Computed values

According to HSE06@PBE, NaBaHfBiO6 (F-43m) has a computed band gap of 3.2 eV.
According to HSE06@PBE, Ge1 N2 Zn1 (R-3m, #166) (+1.5% biaxial strain in (10-10), no Poisson relaxation) has a computed band gap of 1.7 eV. Experimentally, unstrained Ge1 N2 Zn1 (Pna21) has a band gap of 3.3 eV (approximate value).
According to revPBE+D3(BJ)+SOC, rorisite (CaFCl) (P4/nmm, #129) has a computed band gap of 5.7 eV.
According to GW (G₀W₀@PBE), Mo1 S2 Se2 W1 (P-6m2, #187) (+1% biaxial strain in (0001), no Poisson relaxation) has a computed band gap of 0.9 eV. Experiment gives Mo1 S2 Se2 W1 (alloy, P63/mmc) an optical gap of 1.74 eV (nanostructure, UV-Vis absorbance).
At the PBE+D3(BJ) level, NbMo3Se4Te4 (P3m1) shows a computed band gap of 0.0 eV.
According to PW91, ordered Ta₀.₄Nb₀.₆N (R-3m, #166) has a computed band gap of 0.0 eV.
At the GLLB-SC level, Ga5 In1 N6 (Cm, #8) shows a computed band gap of 2.1 eV.
According to PBE0, KFeCl4 (P21/c) (spins ferromagnetic) has a computed band gap of 4.3 eV.